Simulation summary

Within r²SCAN+rVV10, Ni3Te2 in P21/m is found to have a largest atomic moment of 0.16 μB, a magnetisation of 0.04 T and a size of the spin polarisation at Fermi level of 24 %.
Within PBEsol+DMFT at 600 K with no U on the anions, paramagnetic, at long wavelengths, Ba8Mn8O21 in Pm is found to have a long-wave refractive index by DMFT of 2.47.
Ba3ZnO4 in Cmc21 was studied in r²SCAN, where its formation energy equals -2.42 eV/atom.
Within r²SCAN+rVV10, the (30-1) surface of BiSc3S6 in P21/m is found to have a surface energy of 0.63 J/m2.
Within HSE06, SrCuScTe3 in Cmcm is found to have a calculated band gap of 0.96 eV.
ZnInGaO4 in R3m (temperature: 300, grain: 20, mass of: In, mass: 175.0) was studied in Boltzmann equation in the hybrid HSE06, with In's mass set to 175, where its share of the lattice thermal conductivity that is tunnelling between modes at 300 K by the Boltzmann equation in HSE06, with one element's mass changed equals 1.29 %, its share of the heat-carrying phonons' scattering that is by four-phonon collisions at 300 K by the Boltzmann equation in HSE06, with one element's mass changed equals 5.3 %, its free path beyond which half of the heat is carried at 300 K by the Boltzmann equation in HSE06, with one element's mass changed equals 125.1 nm, its lattice thermal conductivity along a at 300 K by the Boltzmann equation in HSE06, with one element's mass changed equals 22.38 W/(m K), its lattice thermal conductivity along b at 300 K by the Boltzmann equation in HSE06, with one element's mass changed equals 22.38 W/(m K) and its lattice thermal conductivity along c at 300 K by the Boltzmann equation in HSE06, with one element's mass changed equals 16.62 W/(m K).
Sn4Se3S in Pmn21 was studied in the Bethe-Salpeter equation for an X-ray absorption spectrum (on r²SCAN's bands), where its cross-section at the first peak of the S K edge by the Bethe-Salpeter equation equals 0.37 Mb.
Within r²SCAN+rVV10, Ac4P3S in Cmmm is found to have a formation energy of -1.95 eV/atom.
Y2OsC2 in Pnma was studied in r²SCAN, where its density equals 8.04 g/cm³, its energy above competing phases equals -23 meV/atom, its cohesive energy equals 6.81 eV/atom and its states at Fermi level equals 0.49 per eV per atom.
Within r²SCAN+rVV10, Ni8Ge2B3 in Pmmn is found to have a bulk modulus of 225 GPa.
Within Boltzmann equation in r²SCAN+U, GdCuW2O8 in P-1 (remark: without scattering by spins) is found to have a ratio of the best direction's lattice thermal conductivity to the worst's at 300 K by the Boltzmann equation in r2SCAN+U of 1.23, a lattice thermal conductivity in its worst direction at 300 K by the Boltzmann equation in r2SCAN+U of 1.04 W/(m K) and a mean lattice thermal conductivity in r2SCAN+U at 300 K of 1.15 W/(m K).
Within Boltzmann equation in r²SCAN, y-yttrium disilicate is found to have a share of the lattice thermal conductivity that is tunnelling between modes at 300 K by the Boltzmann equation in r2SCAN of 4.65 %, a ratio of the best direction's lattice thermal conductivity to the worst's at 300 K by the Boltzmann equation in r2SCAN of 1.15, a lattice thermal conductivity in its worst direction at 300 K by the Boltzmann equation in r2SCAN of 6.99 W/(m K), a mean width of the phonons, as a share of their frequency, at 300 K by the Boltzmann equation in r2SCAN of 1.53 %, a mean lattice thermal conductivity at 300 K by the Boltzmann equation in r2SCAN of 7.43 W/(m K) and a mean lattice thermal conductivity in r2SCAN at 300 K in grains of 20 nm of 2.76 W/(m K). When Y2Si2O7 (C2/m) is measured, the thermal conductivity is 6.3 W/(m K) (polycrystal, 295 K, steady-state thermoreflectance).
Within HSE06, SrMg2N2 in P-3m1 is found to have a calculated band gap of 2.91 eV.
Within PBEsol, LaNbSi3 in P63/mmc (wavelength: 633, thickness: 10) is found to have a mean absorption of a small sphere in water from 400 to 700 nm of 8.9 μm² per μm³, a mean absorption of a small sphere in water from 700 to 1350 nm of 3.9 μm² per μm³ and a mean ε2 of the transitions between bands from 800 to 2500 nm of 22.7.
Within Eliashberg theory (on r²SCAN's linear response, with PBEsol's spin-orbit correction), YThN2 in P4/mmm is found to have a product of λ and the phonons' mean square energy in r2SCAN, with any correction for spin-orbit coupling of 476 meV² and a logarithmic mean energy of the phonons that couple of 30.6 meV.
the Sr2Ti2As2OF2(105) surface in I4/mmm was studied in r²SCAN, where its surface energy equals 0.88 J/m2.